A15 V3Si (Pm-3n), +0.5% biaxial strain in the (001) plane | SevenNet-0 (machine-learned potential) | volume: 13.1 Å³ per atom [observed: unstrained V3Si (Pm-3n): volume = 13.24 Å³/atom (diffraction)]
FeCrO3 (R3c, No. 161) | DFT (PBE) | theoretical band gap: 0.55 eV [observed: FeCrO3 (alloy, R-3c): band gap = 1.67 eV (diffuse reflectance at room temperature)]
Sc2V2GeSi (P4mm), +2% uniaxial strain along [100] | DFT-LDA | net moment: 0.00 μB per atom
RhF3 (R-3c, No. 167) | r2SCAN meta-GGA (remark: doubtful) | mean electron mass: 3.61 electron masses